Calculated properties

According to a fit to the RPA's screening (on r²SCAN's bands), BaCu2TeSe (Pnma) has a screening wavenumber of 1.28 Å⁻¹.

According to r²SCAN+rVV10, the (0001) surface plane of Mg2PdGeO6 (R3) has a surface energy per unit area of 1.25 J m-2.

According to DFT (r2SCAN), Se4S (P3221) has a formation energy from the elements of 0.02 eV atom⁻¹.

According to r²SCAN+rVV10, CuGaO2 (Pna21) has a formation energy from the elements of -1.37 eV atom⁻¹.

According to DFT (r2SCAN), CaCoRuSi2 (P4/nmm) has a density ρ of 5.32 g/cm^3, a formation energy ΔE_cp relative to the most competing phases of 43 meV per atom, an atomisation energy per atom of 5.11 eV atom⁻¹ and a DOS at E_F of 0.56 per eV per atom.

At the hybrid DFT (HSE06) level, SiPCl (R3m) shows a calculated min. direct gap of 3.30 eV.

At the hybrid DFT (HSE06) level, copper indium telluride (CuInTe2) (P212121) shows a calculated band gap of 1.11 eV. Measurements on CuInTe2 (I-42d) find a band gap of 1.0 eV.

According to DFT (r2SCAN), the (20-21) surface of CaPd5 (P6/mmm) has a work function φ of 4.24 eV.

At the r²SCAN+U level, Mn2InSbO6 (P1) shows a density ρ of 5.89 g/cm^3 and a formation energy ΔE_cp relative to the most competing phases of -18 meV per atom.

According to DFT (r2SCAN), CsCa2SmCu8Si6As2 (P4/mmm) (remark: 4f moments left out) has a net spin moment of 0.00 μB/atom.

According to r²SCAN+rVV10, PbHg10TcSe4S8 (P1) has a net spin moment of 0.12 μB/atom.

According to r²SCAN+rVV10, the (010) surface plane of Cs2PdTe2 (Pmmn) has a surface energy per unit area of 0.41 J m-2.